Q: What does HSE06 give for the Mn-Pt-Ni compound MnPtNi₂ (space group P4/mmm)?
A: The S-wave velocity of the polycrystalline material is 2.338 km/s and the elastic Debye temperature θD is 328.6 K.

Task: estimate the r2SCAN result for Cu₃AuSn₄Sb₄ (copper gold tin antimonide) (space group P4̄3m) (remark: doubtful).
Answer: maximum phonon frequency at Γ (simulation cell) 128.5 cm⁻¹

Q: What does PBEsol+D3 give for AlBInP₃ (space group Cm)?
A: The aggregate compressional wave velocity VP is 6.760 km/s, the S-wave velocity of the polycrystalline material is 3.840 km/s and the elastic Debye temperature θD is 481.4 K.

Task: estimate the vdW-DF-cx result for Mg₃STe₂ (space group P3̄m1).
Answer: hole effective mass (harmonic mean over directions) 0.336 mₑ

Task: estimate the r2SCAN result for KLuSe2 (space group P-3m1) (+2% biaxial strain in the (10-10) plane).
Answer: lattice parameter c 7.963 Å, D_calc 5.314 g/cc, mean NN distance 2.965 Å, shortest center-to-vertex distance in the K coordination polyhedron 3.379 Å, longest K bond length in the first coordination shell 3.381 Å and lattice strain perpendicular to the (101̄0) planes -1.031 %

Q: What does HSE06 give for ordered Hf₀.₅Ti₀.₅Al (space group P4/mmm) (+4.5% shear strain between [001] and [110])?
A: The calculated bandgap is 0.00 eV.

Task: estimate the PET-MAD-S 1.6 (machine-learned potential) result for At₃CaRb (space group P6₃/mmc).
Answer: polycrystalline shear modulus in the Voigt-Reuss-Hill approximation 4.92 GPa, VRH Young's modulus 12.73 GPa, elastic tensor component C11 22.34 GPa, elastic tensor component C12 5.90 GPa, elastic tensor component C13 3.32 GPa and elastic tensor component C33 22.34 GPa

Q: What does PBEsol give for GaGePb (space group R3̄m) (remark: without LO-TO splitting)?
A: The ω_max(Γ) is 261 cm⁻¹.

Q: What does vdW-DF3-opt1 give for MgAg2Cu (space group I4/mmm) (-1.2% biaxial strain in the (110) plane)?
A: The volume is 15.5 A^3/atom.

Task: estimate the PBEsol result for the Rh-Cu-Ga compound RhCu₂Ga (space group P4/mmm) (+3% uniaxial strain along [110]).
Answer: calculated bandgap 0.00 eV

Q: What does r2SCAN give for MoSi2-type AlAu2 (space group I4/mmm)?
A: The volume is 16.4 A^3/atom.

Q: What does r2SCAN give for MgSe₄Te₂Zn₅ (space group P31m)?
A: The hole effective mass (harmonic mean over directions) is 0.326 mₑ.

Q: What does PBEsol+DMFT give for the Ru-Au compound RuAu (space group P4/nmm)?
A: The largest long-lived d-shell local moment in the paramagnetic state is 0.183 Bohr magnetons, the max. d-shell μ_inst is 1.598 Bohr magnetons and the quasiparticle mass renormalization is 1.210.

Task: estimate the HSE06 result for ZnV2Ga4 (space group I4/mmm) (on the lattice of MgV2Ga4).
Answer: mean density of states in a window of roughly ±0.2 eV centred on EF 0.346 states/eV per atom

Q: What does LDA give for SnSi₅ (tin silicide) (space group Imm2) (remark: doubtful: it includes the strain energy of another functional's geometry)?
A: The formation energy is 0.07 eV per atom.

Q: What does HSE06 give for orthorhombic perovskite yttrium indium oxide (+0.8% biaxial strain in the (010) plane)?
A: The calculated min. direct gap is 4.235 eV.

Task: estimate the MACE-MPA-0 (machine-learned potential) result for the Ru-Ga compound Ru₂Ga₃ (space group I4/mmm) (+1.5% uniaxial strain along [100]).
Answer: frequency of the lowest Γ-point optical mode (negative values denote imaginary frequencies) 94.10 cm⁻¹

Task: estimate the r2SCAN result for SnAgGe (tin silver germanide) (space group F4̄3m) (on the lattice of SnPtGe).
Answer: frequency of the lowest Γ-point optical mode (negative values denote imaginary frequencies) 121.9 cm⁻¹

Q: What does PET-OMAD-S (machine-learned potential) give for SnHgS₂ (tin mercury sulfide) (space group R3m)?
A: The formation energy is -0.26 eV per atom.

Q: What does PBEsol give for the Ag-Au-In compound AgAu₃In₈ (space group Pm3̄m)?
A: The mean density of states in a window of roughly ±0.4 eV centred on EF is 0.330 states/eV per atom, the maximum phonon frequency at Γ (simulation cell) is 151.2 cm⁻¹ and the mixing enthalpy with respect to Fm3̄m AuIn₂ and Fm3̄m AgIn₂ is 0.482 meV atom⁻¹.

Q: What does r2SCAN give for orthorhombic nickel monosilicide (space group Pnma) (+2.25% uniaxial strain along [010], other dimensions held)?
A: The electron-phonon resistivity at 300 K is 9.2 μΩ·cm.
Experimentally, unstrained NiSi (Pnma) has a resistivity of 14 μΩ cm.

Task: estimate the r2SCAN result for ZrMoNi₂Ge₄ (zirconium molybdenum nickel germanide) (space group P4mm).
Answer: magnetic moment 0.12 μ_B/atom

Q: What does r2SCAN+D3(BJ) give for ilmenite-type zinc metagermanate (space group R3̄)?
A: The relative permittivity εr (electronic contribution, averaged over directions) is 4.009, the n∞ (orientational average) is 2.002 and the signed birefringence (nε − nω) is -0.043.

Task: estimate the r2SCAN result for SrGaInS₄ (strontium gallium indium sulfide) (space group P4/nbm).
Answer: volume 24.9 A^3/atom

Q: What does HSE12s give for the Sc-Hf-Zr-In compound Sc₄HfZrIn₂ (space group I4/mmm)?
A: The mean density of states in a window of roughly ±0.4 eV centred on EF is 0.760 states/eV per atom, the polycrystalline shear modulus in the Voigt-Reuss-Hill approximation is 46.88 GPa, the VRH Young's modulus is 117.0 GPa, the maximum phonon frequency at Γ (simulation cell) is 243.2 cm⁻¹, the mixing enthalpy with respect to P4/mmm Sc₂ZrIn and P4/mmm Sc₂HfIn is 0.190 meV atom⁻¹ and the Poisson's ratio (Voigt–Reuss–Hill average) is 0.248.

Q: What does r2SCAN give for IrInO₄ (iridium indium oxide) (space group P2₁/c)?
A: The lattice parameter along the a axis is 5.710 Å, the b is 4.695 Å, the lattice parameter c is 5.533 Å, the D_calc is 8.766 g/cc, the mean NN distance is 1.966 Å and the conventional unit-cell parameter β is 108.6 °.

Q: What does PBEsol give for WP2 (space group Cmc21) (+2% biaxial strain in the (001) plane)?
A: The volume is 14.8 A^3/atom.
In the lab, unstrained WP2 (Cmc21) shows a volume of 14.64 Å³/atom (diffraction).

Task: estimate the r2SCAN result for Au₂SnSb (gold tin antimonide) (space group R3m).
Answer: mean density of states in a window of roughly ±0.2 eV centred on EF 0.435 states/eV per atom, average electron speed at the Fermi level 9.993 10⁵ m/s, direction-averaged ωp 7.268 eV, intraband plasma energy for polarisation parallel to the basal plane 6.953 eV, Drude plasma energy ħω_p along the c axis 7.860 eV and directionally averaged resistivity–mean free path product 9.978 10⁻¹⁶ Ω m²

Task: estimate the r2SCAN result for SrAlSi (strontium aluminum silicide) (space group P4/nmm) (on the lattice of CaAlSi).
Answer: ρλ product along [001] 22.09 10⁻¹⁶ Ω m²

Task: estimate the PET-OMat-S (machine-learned potential) result for the Nb-Ni-Cu-In compound NbNiCuIn (space group F4̄3m).
Answer: formation energy -0.05 eV per atom

Task: estimate the MACE-MPA-0 (machine-learned potential) result for Ti2NbGe3 (space group P-6m2).
Answer: formation energy -0.37 eV per atom

Task: estimate the r2SCAN result for CdNa₂Se₂SiTe₂ (space group C2).
Answer: static dielectric constant 12.2